Task: estimate the DFT-LDA result for orthorhombic Co2Cu3(0 0 1) [Immm] (18.9 Å slab).
Answer: magnetic moment 0.61 μ_B/atom

Q: What does DFT (PBEsol) give for the (100) surface of Ca4Bi2O [I4/mmm] (7.0 Å film)?
A: The surface energy is 0.95 J m-2.

Task: estimate the r2SCAN meta-GGA result for a neutral Sc vacancy (site 2 of 2) in InGaSc2N4 [P3m1] (32-atom cell, from the pure elements).
Answer: formation energy E_f 10.46 eV

Task: estimate the PET-OMat-S (machine-learned potential) result for the (110) surface of Heusler FeCo2Ge [Fm-3m] (8.0 Å film).
Answer: surface energy 1.57 J m-2

Q: What does HSE06@PBE give for Zn substituting for Mg in spinel MgRh2O4 [Fd-3m] (1 in 4)?
A: The calculated width of the largest electronic gap close to E_F is 2.620 eV and the calculated ε(lowest unoccupied) − ε(highest occupied) is 2.620 eV.

Task: estimate the PBE+D3(BJ) result for a freestanding sheet of rhombohedral BiAsSeTe2 [R3m] (1 ML).
Answer: valence band maximum below the vacuum level 5.08 eV

Task: estimate the PET-OMAD-S (machine-learned potential) result for the (11-20) surface of GaAl3P2Sb2 [R3m] (8.3 Å film).
Answer: surface energy 0.59 J m-2

Q: What does r2SCAN meta-GGA give for a freestanding sheet of hexagonal indium(II) sulfide (InS) [P63/mmc] (thickness of 3 layers)?
A: The valence band maximum below the vacuum level is 6.24 eV.

Task: estimate the DFT (PBE) result for monoclinic GaAl2InO6 [Cm].
Answer: mass density 5.074 g/cm^3, mean nearest-neighbour distance 1.891 Å, a 12.25 Å, b-axis lattice constant 3.055 Å, c-axis lattice parameter 6.059 Å and interaxial angle β in the conventional cell 105.1 °

Task: estimate the r2SCAN+D3(BJ)-ATM result for tetragonal ThCu2Si2(1 0 0) [I4/mmm] (8.2 Å slab).
Answer: electron work function 4.05 eV

Task: estimate the DFT (PBEsol) result for the (010) surface of PtNiGe2 [P21/m] (5.4 Å film).
Answer: mean nearest-neighbour distance 2.358 Å, film thickness measured between the outermost atomic centers 3.583 Å and shortest interatomic distance 2.297 Å

Task: estimate the DFT (PBE) result for orthorhombic Pb3CdSeTe3 [Amm2].
Answer: volume 34.3 Å³/atom

Q: What does DFT (PBE) give for orthorhombic Si2CGe(1 0 0) [Pmn21] (8.4 Å slab)?
A: The surface energy is 0.57 J m-2.

Measurements on Hf (P63/mmc) find a = 3.195, c = 5.051 Å and a density of 13.3 g/cm³ (hcp (A3 type), 293 K, X-ray density).
Q: What does DFT (PBEsol) give for α-hafnium metal?
A: The a is 3.157 Å, the c-axis lattice parameter is 4.989 Å, the mass density is 13.77 g/cm^3, the mean nearest-neighbour distance is 3.089 Å and the shortest interatomic distance is 3.089 Å.

Task: estimate the r2SCAN meta-GGA result for alpha-Ti [P63/mmc].
Answer: near-Fermi-level density of states (DOS, window half-width ≈ 0.4 eV) 1.062 states/eV per atom

Q: What does SevenNet-l3i5+D3(BJ) (machine-learned potential) give for bismuth at the sulfur position in trigonal Hf2SSe3 [P-3m1] (substituted fraction x = 1/6)?
A: The substitutional energy is 3.10 eV.